Simulation summary

formula & space group & method & V/N [Å^3/atom] & experiment \\
\hline
monoclinic Ba6STeSe4 & C2/m, monoclinic & PBEsol & 35.6 & - \\
tetragonal TaTe4 (tantalum tetratelluride) & P4/mcc, tetragonal & BEEF-vdW & 30.8 & TaTe4 (P4cc): volume 28.89 Å³/atom (diffraction) \\